First-principles data

At the LDA level, orthorhombic BaO6SnSrTi in Pmmm, no. 47 shows a density of 6.443 g/cm³, a mean distance to the closest neighbouring atom of 2.126 Å, a unit-cell parameter a of 3.981 Å, a unit cell dimension b of 5.607 Å, a length of lattice vector c of 5.629 Å and an average distance from Ti to its 6 nearest neighbors of 1.956 Å.
At the rev-vdW-DF2 level, an atomically thin sheet of 2H-S2W in P6_3/mmc, no. 194 (3-layer) shows a valence band maximum below the vacuum level of 5.43 eV. Measurements on S2W (R3m) find an ionisation energy of 5.74 eV (film, 1 layer).
At the r2SCAN level, Y substituting for Sr in SrPd2As2 in I4/mmm (1 in 5) shows a DOS near E_F (about ±0.4 eV) of 0.382 states/eV per atom.
At the r2SCAN level, an atomically thin sheet of monoclinic SSe3W2 in Cm, no. 8 (1 monolayer) shows a harmonic average of the effective mass of holes over crystal directions of 0.425 m_0.
According to PBEsol+U, tetragonal NOV2 in P4/mmm, no. 123 has a DOS near E_F (about ±0.4 eV) of 0.925 states/eV per atom and a ΔE_mix vs. Fm-3m VO and Fm-3m VN of -8.962 meV/atom.
At the revPBE level, monoclinic N5Sc4Y (100) in C2/m, no. 12 (18.8-Å-thick slab) shows a valence band maximum below the vacuum level of 3.29 eV.
At the PBE+D3(BJ) level, a sheet of CdCl2 in R-3m (3 layers) shows a valence band maximum below the vacuum level of 7.96 eV.
At the PBE level, rhombohedral AlInO6ScY in R3, no. 146 (remark: doubtful) shows a harmonic average of the effective mass of holes over crystal directions of 1.687 m_0.
At the vdW-DF-cx level, an atomically thin sheet of trigonal CaH2O2 in P-3m1, no. 164 (2-layer) shows a computed minimum direct energy gap of 4.066 eV.
At the PBE level, monoclinic Cu2N2Sr (110) in P2/m, no. 10 (12.5-Å-thick slab) shows a DOS near E_F (about ±0.2 eV) of 0.757 states/eV per atom.
At the PBE level, rhombohedral CIn2S (11-20) in R3m, no. 160 (7.7-Å-thick slab) shows an EA of 4.37 eV.
At the r2SCAN level, a neutral missing strontium atom (VSr) in hexagonal GaN5Sr6 in P6_3/mcm, no. 193 (24-atom supercell) shows a total spin moment per cell of 2 μB and a maximum spin magnetic moment on a single atom of 0.712 μB.
According to PBE, the (11-20) surface of MnVBi2 in P-3m1 (4.2 Å film) has a mean distance to the closest neighbouring atom of 2.809 Å, a slab thickness between the outermost nuclei of 3.045 Å and a minimum interatomic distance of 2.808 Å.
According to r2SCAN+D3(BJ)-ATM, a neutral missing aluminum atom (VAl) (site 6 of 6) in monoclinic Al6SSe5 in Cm, no. 8 (36-atom supercell, elemental reference states) (remark: doubtful: it includes the strain energy of another functional's geometry) has a defect formation enthalpy ΔH_f of 2.80 eV.
At the PBE level, the (100) surface of TiTaO4 in I-4m2 (3.9 Å film) shows a specific surface energy of 0.59 J m-2.
At the PW91 level, an atomically thin sheet of monoclinic AlN2P in C2/m, no. 12 (1 monolayer) shows an EA of 4.27 eV.
According to LDA, α-quartz GeO2 in P3221 has a computed VBM–CBM gap of 3.31 eV. Measurements on it find a band gap of 6.6 eV (hexagonal, quartz type).
At the r2SCAN level, rhombohedral Al2Ga2InSb5 in R3m, no. 160 shows a computed minimum direct energy gap of 0.300 eV.
At the PBE level, monoclinic O6SnTi2 in C2, no. 5 shows a density of 2.889 g/cm³, a mean distance to the closest neighbouring atom of 1.834 Å, a unit-cell parameter a of 10.03 Å, a unit cell dimension b of 5.665 Å, a length of lattice vector c of 6.279 Å and an angle between the a and c axes of the conventional cell of 90.68 °.
According to PBEsol, orthorhombic Hf2N3Ti (001) in Immm, no. 71 (14.0-Å-thick slab) has a DOS near E_F (about ±0.2 eV) of 0.492 states/eV per atom.
According to rev-vdW-DF2, an atomically thin sheet of PbSe has an EA of 3.27 eV.
According to MACE-MPA-0 (machine-learned potential), SnGeO4 in P21/c has a volume of 11.1 Å3/atom.
According to PBEsol, triclinic LiPSe3TeZn in P1, no. 1 has a computed VBM–CBM gap of 1.09 eV.
At the AM05 level, monoclinic As2CsTe7V (100) in C2, no. 5 (10.6-Å-thick slab) shows a maximum spin magnetic moment on a single atom of 1.411 μB.